DFT results

| Formula | Symmetry | System | Theory | Remark | Result | experimental value |
|---|---|---|---|---|---|---|
| cubic MoPt3 | Pm-3m, cubic | on the lattice of CrPt3 | PBEsol | - | net magnetic moment 0.27 μB/atom | - |
| LaRu2Ge2N | Fmmm | - | HISS+SOC | - | density of states within about 0.4 eV of the Fermi level 0.238 states/eV per atom | - |
| tetragonal CeFeGe3 | I4mm, tetragonal | - | HSE06 | without LO-TO splitting | highest zone-center phonon frequency 340 cm-1 | - |
| TaRu5 | Cmmm | - | HSE06 | - | volume 14.1 Å³/atom | - |
| rhombohedral ordered MgSe0.5Te0.5 | R-3m, rhombohedral | - | TASK | - | hole mass (harmonic mean over directions) 0.382 m_e | - |
| Ti2AlN | P63/mmc | +2.25% shear strain between [0001] and [11-20] | HSE06 | - | calculated band gap 0.00 eV | unstrained Ti2AlN (MAX phase, P63/mmc): band gap 0 eV (a metal, no gap) |
| Sr2CrNbO6 | C2/m | +3% uniaxial strain along [010], other dimensions held | CAM-B3LYP | not the ground state | net magnetic moment 0.30 μB/atom | - |
| monoclinic ordered Mg0.5Hg0.5O | C2/c, monoclinic | - | r2SCAN | - | formation energy -1.64 eV/atom | - |
| hexagonal BaZnGe | P63/mmc, hexagonal | - | r²SCAN+SOC | - | density of states within about 0.2 eV of the Fermi level 0.193 states/eV per atom | - |
| trigonal TaV2SiC4 | P3m1, trigonal | - | r2SCAN | - | density of states within about 0.2 eV of the Fermi level 0.582 states/eV per atom | - |
| tetragonal Mg2WCu3 | P4/mmm, tetragonal | - | PBEsol | - | formation energy 0.13 eV/atom | - |
| CdHg2STe2 | P3m1 | - | PBEsol | - | elastic constant C44 12.28 GPa; Poisson's ratio (Hill average) 0.359; longitudinal speed of sound in a polycrystal 3.014 km/s; transverse speed of sound in a polycrystal 1.411 km/s; elastic Debye temperature 150.4 K | - |
| trigonal RbAg3Te2 | P-3m1, trigonal | - | optPBE-vdW | doubtful: it relaxed to a cell whose proportions differ from the given one's by over 8% | volume 36.6 Å³/atom | RbAg3Te2 (C2/m): volume 28.47 Å³/atom (diffraction) |
| cubic Cu7Co | Fm-3m, cubic | - | HSE06 | not the ground state | bulk modulus 127 GPa | - |
| monoclinic Na2YBiTe4 | P2/m, monoclinic | -1% biaxial strain in the (100) plane | r2SCAN | without LO-TO splitting | highest zone-center phonon frequency 175 cm-1 | - |
| Pt2NiCuAl2 | R3m | - | PBEsol | - | volume 16.0 Å³/atom | - |
| tetragonal SnPbTi2O6 | I4mm, tetragonal | - | r2SCAN | - | calculated band gap 1.41 eV | - |
| Cs3RbCa4As2Sb2 | I4mm | - | LDA | - | formation energy -0.91 eV/atom | - |
| rhombohedral Mg2AlGa3O8 | R-3m, rhombohedral | - | MACE-MPA-0 (machine-learned potential) | - | bulk modulus 164 GPa | - |
| Mg4La5Y3 | I4/mmm | - | PBEsol | - | density of states within about 0.4 eV of the Fermi level 1.188 states/eV per atom; shear modulus (Hill average) 23.22 GPa; Young's modulus (Hill average) 57.23 GPa; highest zone-centre vibration of the computed cell 212.7 cm⁻¹; energy of mixing from MgLa2 and MgY2 in the P4/mmm structure -3.246 meV/atom; Poisson's ratio (Hill average) 0.232 | - |
| cubic ordered Mg0.25Zn0.75Se | P-43m, cubic | - | r2SCAN | - | hole mass (harmonic mean over directions) 0.340 m_e | - |
| K2HfTeO6 | Fm-3m | -2.4% uniaxial strain along [001] | r²SCAN-L | - | energy relative to the unstrained cell 9.533 meV/atom; uniaxial stress, positive in tension -9.775 GPa | - |
| trigonal Al3P2Sb | P3m1, trigonal | - | r2SCAN | without LO-TO splitting | highest zone-center phonon frequency 441 cm-1 | - |
| Cs2SrCl4 | I4/mmm | - | PBEsol+D3 | - | elastic Debye temperature 170.1 K | - |